Cd2HgSe3 (Cc), -1.5% biaxial strain in the (001) plane by DFT-PBEsol => energy relative to the unstrained cell 3.267 meV/atom, mean in-plane stress, positive in tension -1.253 GPa
RuNO2F6 (#65), under an applied pressure of 4.5 GPa by r2SCAN+rVV10 => largest spin moment on one atom 1.802 μB
lanthanum aluminum germanide (LaAlGe) (#187) by MS1 (remark: doubtful) => mean Fermi velocity 3.695 10⁵ m/s
Zn4HgTe5 (#119) by DFT-HSE06 => lowest optical phonon at the zone centre (negative if imaginary) 27.70 cm⁻¹
Zn2GeSe4 (#121) by DFT (LDA) => formation energy -0.48 eV per atom
OsNbLiGe (#216) by HSE03 => calculated band gap 0.76 eV
CaGeF4 (#38) by DFT-r2SCAN => formation energy -3.11 eV per atom
beryllium oxide (BeO) (#223) by PBEsol+D3(BJ) => volume 8.4 Å³ per atom [experiment: BeO (P63mc): volume 6.90 Å³/atom (diffraction)]
Cd3HgS2Se2 (R3m), +3.38% shear strain between [0001] and [11-20] by DFT-PBEsol => lowest optical phonon at the zone centre (negative if imaginary) 20.71 cm⁻¹
sodium ozonide (NaO3) (#4) by HISS (remark: doubtful: it relaxed to a cell whose proportions differ from the given one's by over 8%) => density of states within about 0.2 eV of the Fermi level 0.553 states/eV per atom
CaAgIn5 (P4/mmm) by PET-OMat-S (machine-learned potential) (remark: without LO-TO splitting) => highest zone-center phonon frequency 168 cm⁻¹
Y2SeS (#160) by r2SCAN+rVV10 => volume 22.5 Å³ per atom
InGa5As3Sb3 (P3m1), +0.8% biaxial strain in the (0001) plane by DFT-PBEsol => lowest optical phonon at the zone centre (negative if imaginary) 29.93 cm⁻¹
AlGaBAs3 (#156), biaxially strained by -1.5% in the (0001) plane by SevenNet-0 (machine-learned potential) => volume 19.6 Å³ per atom
MnP-type nickel germanide, biaxially strained by -2% in the (001) plane by DFT-r2SCAN => longest distance from Ni to its first shell of neighbours 2.889 Å, strain normal to the (001) plane 2.474 %
IrNaTe2 (#194) by PBE0 => volume 26.0 Å³ per atom